Benchmark for ScZn12 (I4/mmm)

Volume
- calculated, r²SCAN: 14.68 Å³/atom
- calculated, r2SCAN+rVV10: 14.48 Å³/atom
- calculated, GGA-PBE: 15.36 Å³/atom
- experiment: 15.36 Å³/atom (diffraction)